crystal	symmetry	system	theory	remark	result	lab value
InBNSb	P3m1	-	PBE+D4	-	cell volume per atom 17.4 Å^3/atom	-
Th3Ge2	P4/mbm, #127	-1.5% biaxial strain in the (001) plane	r2SCAN+SOC	-	calculated band-gap energy 0.00 eV	-
KLaMn2O6	P4/mmm, #123	spins ferromagnetic	GGA-PBEsol	-	cell volume per atom 10.9 Å^3/atom	-
AlBN2	P-6m2, #187	-	HSE	-	calculated Eg (direct) 3.668 eV	-
rhombohedral Sb	R-3m	at 4.5 GPa	GGA-PBEsol	without LO-TO splitting	highest optical phonon frequency at Γ 113 cm-1	Sb (rhombohedral beta-antimony, R-3m) at ambient pressure: highest zone-centre phonon = 150.1 cm⁻¹ (Raman microscopy)
Fe3Al	Fm-3m	at 10 GPa	GGA-PBEsol	without LO-TO splitting	highest optical phonon frequency at Γ 397 cm-1	-
rock-salt silicon carbide	-	-	GGA-PBEsol	-	crystal density 4.054 g/cm³; mean NN distance 2.018 Å; lattice parameter a 4.035 Å; smallest separation between any silicon atom and another atom 2.018 Å	SiC (6H, P63mc): density = 3.21 g/cm³
MgZnO2	P-6m2, #187	+1.6% uniaxial strain along [0001], other dimensions held	revPBE+D3(BJ)	without LO-TO splitting	highest optical phonon frequency at Γ 523 cm-1	-
ZrMo3Fe3Sn6	Cmm2, #35	-	GGA-PBE	-	density of states N(E) averaged over approximately EF ± 0.4 eV 0.669 states/eV per atom; degree of spin polarisation around EF -22.84 %; largest atomic spin magnetic moment 2.474 μB	-
ZnAl2CGe	P3m1, #156	-	GGA-PBEsol	doubtful: it includes the strain energy of another functional's geometry	ΔEf 0.32 eV atom⁻¹	-
TaNbC	P2/m, #10	+1% biaxial strain in the (001) plane	SCAN	-	density of states N(E) averaged over approximately EF ± 0.2 eV 0.250 states/eV per atom	-
Cu2InGaO4	P-3m1	-	PBE+U	without LO-TO splitting	highest optical phonon frequency at Γ 687 cm-1	-
BaB2ZrO6	R-3	+2% biaxial strain in the (0001) plane	PET-MAD-S 1.6 (machine-learned potential)	-	elastic strain energy 6.781 meV per atom; average in-plane stress (tensile positive) 4.286 GPa	-
Al2SeS	P-6m2, #187	+1.6% biaxial strain in the (0001) plane, other dimensions held	PBE+D3(BJ)	-	minimum optical phonon frequency ω_min at the Γ point (imaginary modes negative) 24.38 cm-1	-
L12 ScGa3	Pm-3m	-	PET-OMat-S (machine-learned potential)	-	longitudinal sound velocity vl (polycrystalline) 4.447 km s⁻¹; vt (polycrystal) 2.411 km s⁻¹; ΘD (elastic) 308.3 K	-
SnSi3	Cm, #8	-	r²SCAN	-	density of states N(E) averaged over approximately EF ± 0.4 eV 0.121 states/eV per atom	-
WMo3S5Se3	Pm, #6	+3% uniaxial strain along [010]	GW (G0W0 from PBE)	-	calculated band-gap energy 1.11 eV	-
NbW2CN2	P3m1, #156	-	r²SCAN	-	cell volume per atom 10.5 Å^3/atom	-
Ca2PbSnO6	C2/m, #12	-	MACE-MPA-0 (machine-learned potential)	-	minimum optical phonon frequency ω_min at the Γ point (imaginary modes negative) -59.93 cm-1	-
Al3Ga2P4As	R3m, #160	-	GGA-PBE	-	cell volume per atom 21.4 Å^3/atom	-
Ba2SnPbO6	Fm-3m	-2% biaxial strain in the (001) plane	GGA-PBE	-	elastic strain energy 10.79 meV per atom; average in-plane stress (tensile positive) -5.561 GPa	-
CrVO3	R3c, #161	-	HSE	-	net magnetic moment μ 0.20 μB per atom	-
NaAg2Br2I	P3m1, #156	-	GGA-PBEsol	-	lattice parameter a 4.210 Å; cell length c 9.976 Å; crystal density 5.699 g/cm³; mean NN distance 2.888 Å; shortest center-to-vertex distance in the Na coordination polyhedron 2.928 Å; longest Na–neighbour distance in the first coordination sphere 3.193 Å	-
PZT 50/50 (Pb2ZrTiO6)	P4mm, #99	-2% biaxial strain in the (001) plane	SevenNet-l3i5+D3(BJ) (machine-learned potential)	-	elastic strain energy 4.769 meV per atom; average in-plane stress (tensile positive) -2.530 GPa	-